Computed values

At the HSE06 level, Ru4Co2PdNi (space group Amm2) (remark: doubtful) shows a formation energy per atom of 0.1 eV atom⁻¹. At the MACE-MPA-0 (machine-learned potential) level, Hg2SiS4 (space group I-42m) shows an average volume per atom of 25 Å³/atom. According to HSE06, KTaO3 (potassium tantalate) (space group Pm-3m) ((110) in-plane biaxial strain of +1%) (remark: doubtful) has an orientationally averaged effective hole mass (harmonic average) of 1.451 mₑ. According to SCAN, TaRh (space group R-3m) has a density of states N(E) averaged over approximately EF ± 0.2 eV of 1.190 states/eV per atom and a mean Fermi speed of 4.602 10⁵ m/s. According to PBEsol, Sr2IrO4 (distrontium iridium tetroxide) (space group P4/mmm) has a magnetization M of 0.0 μ_B/atom. In the lab, Sr2IrO4 (I41/acd) shows a saturation moment per atom of 0.0071 μB (polycrystal, 5 K, weak ferromagnet, value at 70 kOe, magnetometry). At the LDA level, Tl2Te5 (space group Cmc2_1) shows a density of states N(E) averaged over approximately EF ± 0.4 eV of 0.259 states/eV per atom. At the r2SCAN level, In2PAs (space group P-4m2) shows a lowest q = 0 optical phonon frequency ν_opt (minus sign if imaginary) of 60.71 cm^-1. At the PET-OMAD-S+D3(BJ) (machine-learned potential) level, C3H6N2S (space group P2_1/c) (under an applied pressure of 2 GPa) shows an average volume per atom of 8 Å³/atom. In the lab, C3H6N2S (P21/c) at ambient pressure shows a volume of 9.55 Å³/atom (120 K, diffraction). According to r²SCAN+D3(BJ), P2SeS2O2 (space group C2/c) has an average volume per atom of 20 Å³/atom. According to r2SCAN, RbAuF4 (rubidium tetrafluoroaurate) (space group P4/mmm) (in the CsAuF4 lattice) has an average nearest-neighbour interatomic distance of 2.249 Å and a Rb-site bond length averaged over the 8 nearest neighbours of 3.269 Å. At the PBEsol level, SrCaNb2O6 (space group I-42m) shows an average volume per atom of 13 Å³/atom. According to HSE06+D3, C7H6ClN3O4S2 (space group P1) (+1.5% biaxial strain in the (001) plane) has a longest O–X distance (X = first-shell neighbor) of 1.427 Å.